Task: estimate the PET-MAD-S 1.6 (machine-learned potential) result for Al3Ag (space group Pm-3m).
Answer: speed of sound (longitudinal, polycrystalline) 5.420 km s⁻¹, polycrystalline shear wave velocity 2.714 km s⁻¹ and elastic-constant Debye temperature T_D 358.9 K

In experiments on Si (Fd-3m), the transverse speed of sound is 5.84 km/s. In experiments on Si (cubic, Fd-3m), the longitudinal speed of sound is 9 km/s. In experiments on Si (phase not stated), the Debye temperature is 645 K (low-temperature value).
Task: estimate the DFT-PBEsol result for hexagonal diamond Si (space group P63/mmc).
Answer: speed of sound (longitudinal, polycrystalline) 8.668 km s⁻¹, polycrystalline shear wave velocity 5.108 km s⁻¹ and elastic-constant Debye temperature T_D 620.3 K

Task: estimate the MACE-MPA-0 (machine-learned potential) result for ordered Zn0.25Cd0.75Se (space group P-43m).
Answer: speed of sound (longitudinal, polycrystalline) 3.476 km s⁻¹, polycrystalline shear wave velocity 1.698 km s⁻¹ and elastic-constant Debye temperature T_D 186.0 K

In experiments on GaTi3 (P63/mmc), the Debye temperature is 430 K (polycrystal, calorimetric, specific heat).
Task: estimate the DFT-PBEsol result for GaTi3 (space group I4/mmm).
Answer: speed of sound (longitudinal, polycrystalline) 6.215 km s⁻¹, polycrystalline shear wave velocity 3.465 km s⁻¹ and elastic-constant Debye temperature T_D 457.7 K

Q: What does DFT (LDA) give for RuTe2 (space group Pa-3) (remark: doubtful)?
A: The speed of sound (longitudinal, polycrystalline) is 5.227 km s⁻¹, the polycrystalline shear wave velocity is 3.089 km s⁻¹ and the elastic-constant Debye temperature T_D is 364.4 K.

Task: estimate the PET-OMat-S (machine-learned potential) result for SnSc3N (space group Pm-3m).
Answer: speed of sound (longitudinal, polycrystalline) 6.203 km s⁻¹, polycrystalline shear wave velocity 3.657 km s⁻¹ and elastic-constant Debye temperature T_D 462.1 K

Q: What does SevenNet-0 (machine-learned potential) give for ordered Mg0.75Zn0.25S (space group Pm-3m)?
A: The speed of sound (longitudinal, polycrystalline) is 6.194 km s⁻¹, the polycrystalline shear wave velocity is 3.396 km s⁻¹ and the elastic-constant Debye temperature T_D is 433.6 K.

As measured, Ag (Fm-3m) has a longitudinal speed of sound of 3600 m/s (typical value), a transverse speed of sound of 1.61 km/s (polycrystal, 295 K) and a Debye temperature of 215 K (representative value).
Task: estimate the EAM (force field) result for Ag (space group Fm-3m).
Answer: speed of sound (longitudinal, polycrystalline) 3.706 km s⁻¹, polycrystalline shear wave velocity 1.687 km s⁻¹ and elastic-constant Debye temperature T_D 219.8 K

Task: estimate the DFT-r2SCAN result for ordered Si0.5Ge0.5 (space group P6_3/mmc).
Answer: speed of sound (longitudinal, polycrystalline) 5.203 km s⁻¹, polycrystalline shear wave velocity 2.683 km s⁻¹ and elastic-constant Debye temperature T_D 342.2 K

In experiments on TaC (Fm-3m), the Debye temperature is 616 K (calorimetric, per gram-atom basis, average or preferred value, low-temperature heat capacity).
Q: What does PET-MAD-S 1.6 (machine-learned potential) give for rock-salt TaC?
A: The speed of sound (longitudinal, polycrystalline) is 5.544 km s⁻¹, the polycrystalline shear wave velocity is 3.124 km s⁻¹ and the elastic-constant Debye temperature T_D is 463.9 K.

Task: estimate the SevenNet-0 (machine-learned potential) result for Heusler SnCo2Ti.
Answer: speed of sound (longitudinal, polycrystalline) 4.686 km s⁻¹, polycrystalline shear wave velocity 1.339 km s⁻¹ and elastic-constant Debye temperature T_D 188.1 K

Measurements on CdS (P63mc) find a longitudinal speed of sound of 4.5 km/s (300 K). Measurements on CdS (hexagonal, class 6mm, P63mc) find a transverse speed of sound of 1800 m/s, or 1.8 km/s (piezoelectrically stiffened shear mode v4D). Measurements on CdS (wurtzite, P63mc) find a Debye temperature of 219 K (0 K).
Q: What does DFT (LDA) give for rock-salt CdS (space group Fm-3m)?
A: The speed of sound (longitudinal, polycrystalline) is 4.826 km s⁻¹, the polycrystalline shear wave velocity is 2.522 km s⁻¹ and the elastic-constant Debye temperature T_D is 313.6 K.

Task: estimate the PET-OMat-S (machine-learned potential) result for Re3SnC (space group Pm-3m).
Answer: speed of sound (longitudinal, polycrystalline) 4.791 km s⁻¹, polycrystalline shear wave velocity 2.051 km s⁻¹ and elastic-constant Debye temperature T_D 283.7 K

Q: What does DFT-r2SCAN give for rock-salt GeSe?
A: The speed of sound (longitudinal, polycrystalline) is 4.749 km s⁻¹, the polycrystalline shear wave velocity is 2.936 km s⁻¹ and the elastic-constant Debye temperature T_D is 343.1 K.

Task: estimate the vdW-DF-cx result for SnCsI3 (space group Pm-3m) (fixed CsSnBr3 cell).
Answer: speed of sound (longitudinal, polycrystalline) 3.331 km s⁻¹, polycrystalline shear wave velocity 1.617 km s⁻¹ and elastic-constant Debye temperature T_D 158.4 K

As measured, W (Im-3m) has a longitudinal speed of sound of 5.18 km/s (ultrasonic), a transverse speed of sound of 2870 m/s (bcc) and a Debye temperature of 400 K (bcc).
Task: estimate the GFN1-xTB (tight binding) result for W (space group Im-3m).
Answer: speed of sound (longitudinal, polycrystalline) 5.133 km s⁻¹, polycrystalline shear wave velocity 2.807 km s⁻¹ and elastic-constant Debye temperature T_D 361.8 K

Task: estimate the PET-MAD-S 1.6 (machine-learned potential) result for Lu4As3P (space group Pm-3m).
Answer: speed of sound (longitudinal, polycrystalline) 4.532 km s⁻¹, polycrystalline shear wave velocity 2.805 km s⁻¹ and elastic-constant Debye temperature T_D 327.3 K

As measured, unstrained In3Lu (AuCu3 type, Pm-3m) has a Debye temperature of 151 K (single crystal, Bloch-Grüneisen fit to resistivity).
Q: What does MACE-MPA-0 (machine-learned potential) give for In3Lu (space group Pm-3m) (fixed LaIn3 cell)?
A: The speed of sound (longitudinal, polycrystalline) is 2.437 km s⁻¹, the polycrystalline shear wave velocity is 1.450 km s⁻¹ and the elastic-constant Debye temperature T_D is 158.3 K.

Task: estimate the PET-OMat-S (machine-learned potential) result for NiCuPt (space group F-43m).
Answer: speed of sound (longitudinal, polycrystalline) 3.602 km s⁻¹, polycrystalline shear wave velocity 0.561 km s⁻¹ and elastic-constant Debye temperature T_D 77.87 K

Task: estimate the PET-OMat-S (machine-learned potential) result for Fe2Th (space group Fd-3m).
Answer: speed of sound (longitudinal, polycrystalline) 2.755 km s⁻¹, polycrystalline shear wave velocity 1.071 km s⁻¹ and elastic-constant Debye temperature T_D 141.5 K

Experimentally, Ge (Fd-3m) has a longitudinal speed of sound of 5.18 km/s (293 K) and a Debye temperature of 374 K (pure). Experimentally, Ge (cubic, Fd-3m) has a transverse speed of sound of 3.2 km/s.
Q: What does GFN1-xTB (tight binding) give for Ge (space group P4_32_12)?
A: The speed of sound (longitudinal, polycrystalline) is 4.516 km s⁻¹, the polycrystalline shear wave velocity is 2.662 km s⁻¹ and the elastic-constant Debye temperature T_D is 311.7 K.

Task: estimate the GFN1-xTB (tight binding) result for ordered Sn0.1Si0.4Ge0.5 (space group Cm).
Answer: speed of sound (longitudinal, polycrystalline) 5.443 km s⁻¹, polycrystalline shear wave velocity 2.939 km s⁻¹ and elastic-constant Debye temperature T_D 339.0 K

Task: estimate the SevenNet-0 (machine-learned potential) result for L12 TiPt3 (space group Pm-3m) (on the lattice of TiAl3).
Answer: speed of sound (longitudinal, polycrystalline) 4.121 km s⁻¹, polycrystalline shear wave velocity 1.754 km s⁻¹ and elastic-constant Debye temperature T_D 235.5 K

Task: estimate the DFT-PBEsol result for Al2Ga4P3As3 (space group Pm).
Answer: speed of sound (longitudinal, polycrystalline) 5.749 km s⁻¹, polycrystalline shear wave velocity 3.306 km s⁻¹ and elastic-constant Debye temperature T_D 393.5 K

Experimentally, SnTe (Fm-3m) has a longitudinal speed of sound of 3.23 km/s (298 K), a transverse speed of sound of 1838 m/s and a Debye temperature of 130 K (calorimetric, thermodynamic Debye temperature).
Task: estimate the DFT-r2SCAN result for rock-salt SnTe (space group Fm-3m).
Answer: speed of sound (longitudinal, polycrystalline) 3.663 km s⁻¹, polycrystalline shear wave velocity 2.198 km s⁻¹ and elastic-constant Debye temperature T_D 227.3 K

Task: estimate the DFT-PBE result for ZnCuO2 (space group P-4m2).
Answer: speed of sound (longitudinal, polycrystalline) 5.462 km s⁻¹, polycrystalline shear wave velocity 2.273 km s⁻¹ and elastic-constant Debye temperature T_D 334.1 K

Task: estimate the MACE-MPA-0 (machine-learned potential) result for cubic perovskite CaCsCl3 (space group Pm-3m).
Answer: speed of sound (longitudinal, polycrystalline) 3.743 km s⁻¹, polycrystalline shear wave velocity 2.081 km s⁻¹ and elastic-constant Debye temperature T_D 215.5 K

Task: estimate the PET-MAD-S 1.6 (machine-learned potential) result for HgS2 (space group Pa-3) (remark: doubtful: the cell is unstable against strain in DFT).
Answer: speed of sound (longitudinal, polycrystalline) 2.983 km s⁻¹, polycrystalline shear wave velocity 0.955 km s⁻¹ and elastic-constant Debye temperature T_D 114.7 K

Task: estimate the MACE-MPA-0 (machine-learned potential) result for Co2FeS4 (space group Fd-3m).
Answer: speed of sound (longitudinal, polycrystalline) 6.891 km s⁻¹, polycrystalline shear wave velocity 3.582 km s⁻¹ and elastic-constant Debye temperature T_D 491.5 K

Q: What does PET-OMat-S (machine-learned potential) give for TaCo (space group Pm-3m) (remark: not the ground state)?
A: The speed of sound (longitudinal, polycrystalline) is 4.367 km s⁻¹, the polycrystalline shear wave velocity is 1.899 km s⁻¹ and the elastic-constant Debye temperature T_D is 261.6 K.

Task: estimate the DFT-PBEsol result for AlGaInSb3 (space group P3m1) (remark: doubtful: the k-mesh, or the interpolation on it, may be too coarse).
Answer: speed of sound (longitudinal, polycrystalline) 3.908 km s⁻¹, polycrystalline shear wave velocity 2.103 km s⁻¹ and elastic-constant Debye temperature T_D 223.0 K

In the lab, Nb (Im-3m) shows a longitudinal speed of sound of 5.06 km/s, a transverse speed of sound of 2.1 km/s (polycrystal, 293 K) and a Debye temperature of 275 K (bcc, calorimetric, approximate).
Q: What does GFN1-xTB (tight binding) give for Nb (space group Im-3m)?
A: The speed of sound (longitudinal, polycrystalline) is 4.262 km s⁻¹, the polycrystalline shear wave velocity is 2.108 km s⁻¹ and the elastic-constant Debye temperature T_D is 263.5 K.